[DFT-PBEsol] monoclinic Ga4Al2N5Sb [Pm]: mass density = 5.452 g/cm^3, mean distance to the closest neighbouring atom = 1.977 Å, a-axis length = 5.908 Å, b-axis length = 3.236 Å, cell length c = 8.360 Å, β (conventional cell) = 90.57 degrees
[DFT-PBE] trigonal Ag2Ga3 [P-3m1]: mass density = 7.191 g/cm^3, mean distance to the closest neighbouring atom = 2.704 Å, a-axis length = 4.469 Å, cell length c = 5.673 Å, average nearest-neighbor distance at the 11-coordinate Ag site = 2.897 Å
[DFT-PBEsol] ilmenite SnTiO3: mass density = 4.670 g/cm^3, mean distance to the closest neighbouring atom = 1.960 Å, a-axis length = 5.076 Å, cell length c = 20.51 Å, average nearest-neighbor distance at the 6-coordinate Sn site = 2.793 Å; vs measured: a = 5.075 Å (powder X-ray diffraction)
[DFT-r2SCAN] trigonal NbSi3C4 [P3m1]: mass density = 4.118 g/cm^3, mean distance to the closest neighbouring atom = 1.917 Å, a-axis length = 3.147 Å, cell length c = 10.59 Å, average nearest-neighbor distance at the 4-coordinate Nb site = 2.074 Å
[DFT-PBEsol] hexagonal VMo2N3 [P-6m2]: mass density = 8.424 g/cm^3, mean distance to the closest neighbouring atom = 2.111 Å, a-axis length = 2.799 Å, cell length c = 16.56 Å, average nearest-neighbor distance at the 6-coordinate V site = 2.065 Å
[DFT-PBEsol] orthorhombic MnTa [Cmmm]: mass density = 13.82 g/cm^3, mean distance to the closest neighbouring atom = 2.537 Å, a-axis length = 3.129 Å, b-axis length = 4.535 Å, cell length c = 3.994 Å, average nearest-neighbor distance at the 8-coordinate Mn site = 2.646 Å
[DFT-PBE] Pt3ZnO4 [Pm-3n]: mass density = 12.20 g/cm^3, mean distance to the closest neighbouring atom = 2.106 Å, a-axis length = 5.794 Å, average nearest-neighbor distance at the 4-coordinate Pt site = 2.049 Å
[DFT-PBEsol] tetragonal CoFeN2 [P-4m2]: mass density = 6.442 g/cm^3, mean distance to the closest neighbouring atom = 1.807 Å, a-axis length = 2.957 Å, cell length c = 4.209 Å, average nearest-neighbor distance at the 4-coordinate Co site = 1.830 Å
[rev-vdW-DF2] trigonal SnReS2Se2 [P3m1]: mass density = 6.616 g/cm^3, mean distance to the closest neighbouring atom = 2.540 Å, a-axis length = 3.613 Å, cell length c = 11.70 Å, average nearest-neighbor distance at the 6-coordinate Re site = 2.496 Å
[DFT-PBE] monoclinic Y2O3: mass density = 5.366 g/cm^3, mean distance to the closest neighbouring atom = 2.243 Å, a-axis length = 14.06 Å, b-axis length = 3.502 Å, cell length c = 8.656 Å, β (conventional cell) = 100.4 degrees; vs measured: density = 5.41 g/cm³ (monoclinic, theoretical (X-ray) density), a = 13.892, b = 3.494, c = 8.614 Å (synchrotron powder XRD, on the paper's own axes)
[PBE+D3(BJ)] monoclinic HfPtS4 [P2/m]: mass density = 7.012 g/cm^3, mean distance to the closest neighbouring atom = 2.446 Å, a-axis length = 5.622 Å, b-axis length = 3.596 Å, cell length c = 5.883 Å, β (conventional cell) = 92.22 degrees
[DFT-r2SCAN] orthorhombic V3WO8 [Cmmm]: mass density = 6.212 g/cm^3, mean distance to the closest neighbouring atom = 1.924 Å, a-axis length = 6.475 Å, b-axis length = 6.567 Å, cell length c = 5.842 Å, average nearest-neighbor distance at the 6-coordinate V site = 1.969 Å
[DFT-r2SCAN] tetragonal BaCaHf2O6 [P4/mmm]: mass density = 7.431 g/cm^3, mean distance to the closest neighbouring atom = 2.233 Å, a-axis length = 5.843 Å, cell length c = 4.126 Å, average nearest-neighbor distance at the 12-coordinate Ca site = 2.903 Å
[DFT-PBEsol] rhombohedral MgCdSe2 [R-3m]: mass density = 5.721 g/cm^3, mean distance to the closest neighbouring atom = 2.759 Å, a-axis length = 3.928 Å, cell length c = 19.20 Å, average nearest-neighbor distance at the 6-coordinate Cd site = 2.809 Å
[DFT-PBE] rhombohedral AgCo7O8 [R-3m]: mass density = 6.925 g/cm^3, mean distance to the closest neighbouring atom = 2.021 Å, a-axis length = 5.832 Å, average nearest-neighbor distance at the 6-coordinate Ag site = 2.377 Å
[PBE+D3(BJ)] trigonal MoTaS2Se2 [P3m1]: mass density = 7.179 g/cm^3, mean distance to the closest neighbouring atom = 2.477 Å, a-axis length = 3.290 Å, cell length c = 12.31 Å, average nearest-neighbor distance at the 6-coordinate Ta site = 2.516 Å